{"formula": "Cs2NiF6", "sg": "Fm-3m", "xc": "r²SCAN", "volume [Å³/atom]": 19.6}
{"formula": "MgZnTe2", "sg": "I-42d", "xc": "r²SCAN+rVV10", "volume [Å³/atom]": 30.7}
{"formula": "ZrSi2-type HfGe2", "xc": "r²SCAN+rVV10", "volume [Å³/atom]": 17.6, "experiment": "volume = 18.03 Å³/atom (diffraction)"}
{"formula": "natrotantite (Na2Ta4O11)", "xc": "r²SCANh", "volume [Å³/atom]": 11.9, "experiment": "volume = 11.99 Å³/atom (diffraction)"}
{"formula": "tetragonal CaTiO3", "xc": "r²SCAN", "volume [Å³/atom]": 11.2, "experiment": "volume = 11.76 Å³/atom (298 K, diffraction)"}
{"formula": "CsIn3O5", "sg": "Pnma", "xc": "r²SCAN", "volume [Å³/atom]": 15.7}
{"formula": "LiBa2RuO6", "sg": "Fm-3m", "xc": "r²SCAN", "volume [Å³/atom]": 13.1}
{"formula": "HfGeTe3", "sg": "Pnma", "xc": "HSE06+D3", "volume [Å³/atom]": 29.7}
{"formula": "YIn7", "sg": "P4/mmm", "xc": "r²SCAN", "volume [Å³/atom]": 25.6}
{"formula": "Sc4PtGa3", "sg": "Pmm2", "xc": "r²SCAN", "volume [Å³/atom]": 19.3}
{"formula": "Ba2HgO3", "sg": "R-3m", "xc": "HSE", "volume [Å³/atom]": 22.7}
{"formula": "Dy2GeCl2", "sg": "R-3m", "xc": "HSE06+D3", "volume [Å³/atom]": 25.1}